crystal & symmetry & system & method & remark & mean atomic volume [Å3/atom] & experiment \\
\hline
tetragonal Al6MnSr & P4/mmm & - & MACE-MPA-0 (machine-learned potential) & - & 20.0 & - \\
rhombohedral BiGaS2 & R-3m & - & DFT-PBEsol & - & 22.5 & - \\
LiH2I & P21/m & +0.75% biaxial strain in the (001) plane & rev-vdW-DF2 & - & 20.2 & - \\
In3Al2P3Sb2 & Imm2 & -0.5% uniaxial strain along [100] & MACE-MPA-0 (machine-learned potential) & - & 27.4 & - \\
orthorhombic ordered Mg0.75Hg0.25Se0.5Te0.5 & Amm2 & - & PET-OMat-S (machine-learned potential) & - & 31.3 & - \\
rhombohedral BF2KMg2O3 & R32 & - & DFT-PBEsol & - & 16.5 & - \\
Cd5ZnSSe5 & P3m1 & -2% biaxial strain in the (0001) plane & DFT-PBEsol & - & 25.9 & - \\
triclinic C10H5Cl2NO2 & P-1 & P = 1 GPa & rVV10 & - & 10.6 & C10H5Cl2NO2 (P-1) at ambient pressure: volume 11.82 Å³/atom (173 K, diffraction) \\
TlSe-type thallium indium ditelluride & - & - & PET-OMAD-S (machine-learned potential) & - & 31.5 & volume 32.38 Å³/atom (diffraction) \\
orthorhombic Cd3Cu2Sn & Cmmm & - & DFT-PBEsol & - & 18.1 & - \\
tetragonal As2Mg4NaP & P4/mmm & - & DFT-HSE06 & - & 23.5 & - \\
hexagonal SSeW & P-6m2 & biaxially strained by +0.5% in the (0001) plane & rev-vdW-DF2 & - & 19.4 & - \\
rhombohedral ordered In0.625Al0.375As0.5Sb0.5 & R3m & - & DFT (LDA) & - & 28.6 & - \\
tetragonal Cu2Fe2O5S2Sr3 & I4/mmm & biaxially strained by +1% in the (001) plane & SevenNet-l3i5 (machine-learned potential) & - & 15.0 & - \\
trigonal AgAl5CuRh & P3m1 & - & MACE-MPA-0 (machine-learned potential) & - & 15.7 & - \\
Ti6MoFe & I4/mmm & +0.75% uniaxial strain along [001] & DFT-r2SCAN & - & 15.9 & - \\
Cu2Te & Cmcm & +2% biaxial strain in the (010) plane & r2SCAN+D3(BJ) & - & 19.4 & - \\
monoclinic tin selenide & P2_1/m & - & rVV10 & - & 28.5 & SnSe (Fm-3m): volume 27.27 Å³/atom (diffraction) \\
cubic Cu4N12OSb6 & I-43m & - & DFT-PBEsol & - & 15.1 & - \\
tetragonal O5Ti4 & I4/m & biaxially strained by -2% in the (100) plane & MS-B86bl & - & 10.1 & - \\
tetragonal FeNi4SnZn2 & P4/mmm & - & DFT (LDA) & not the ground state & 11.8 & - \\
orthorhombic LaNO2Ti & I2_12_12_1 & biaxially strained by +2% in the (001) plane & PET-MAD-S 1.6 (machine-learned potential) & - & 12.6 & - \\
Pt4Se & P-421c & - & MS-PBEl & - & 15.8 & - \\
monoclinic Al2BiIn8P8Sb & Pm & biaxially strained by -2% in the (010) plane & DFT-PBEsol & - & 25.8 & - \\
tetragonal Nb7Sn & I4/mmm & - & GFN1-xTB (tight binding) & - & 18.4 & - \\
In3GaNAs3 & R3m & at 2 GPa & PET-MAD-S 1.6 (machine-learned potential) & - & 23.3 & - \\
zinc-blende InSb & F-43m & -0.8% biaxial strain in the (110) plane & SG4 & - & 34.2 & unstrained InSb (F-43m): volume 34.12 Å³/atom (diffraction) \\
Sc4RhCo2Hg & R-3m & -1.2% biaxial strain in the (0001) plane & DFT-PBEsol & - & 16.5 & - \\
Nb4Co3Ni3Cu2 & Pm & +1.6% biaxial strain in the (001) plane & DFT-HSE06 & - & 13.0 & - \\
In4AlN4Sb & R3m & - & PET-MAD-S 1.6 (machine-learned potential) & - & 17.6 & - \\
BeZn3SSe3 & Cm & - & PET-OMat-S (machine-learned potential) & - & 21.1 & - \\
Ir3AgCu4 & Cm & - & DFT-PBEsol & - & 13.2 & - \\